Within SevenNet-0 (machine-learned potential), hexagonal cadmium(II) telluride (-0.5% (0001) biaxial strain) (remark: without LO-TO splitting) is found to have an ω_max(Γ) of 129 1/cm. Experiment gives unstrained CdTe (F-43m) a highest zone-centre phonon of 141 cm⁻¹ (Raman scattering). Within DFT (PBEsol), Pb2FeNbO6 (Fm-3m) (spins alternating (001) planes) is found to have a ρ of 9.253 g/cm³ and an average distance from each atom to its closest neighbor of 2.085 Å. In the lab, PbNb0.5Fe0.5O3 (alloy, rhombohedral perovskite, R3m) shows a density of 8.47 g/cm³ (ceramic, 298 K, X-ray density, X-ray diffraction).